DFT results

crystal  symmetry  system  theory  result  lab value
Hf16LuBa15O48  #8  -  r2SCAN0  density 8.47 g/cm^3; decomposition energy (negative if stable) 41 meV per atom  -
zinc orthogermanate  #62  -  HSE  calculated smallest direct band-gap energy E_g,dir 4.04 eV  Zn2GeO4 (R-3): band gap = 4.68 eV
Sr2GeSe4  #40  start: r²SCAN  GW (G0W0@r2SCAN)  calculated VBM–CBM gap 3.4 eV  band gap = 2.0 eV (optical)
Dy30O45S  #2  without spin polarization  r²SCAN  density 8.89 g/cm^3  -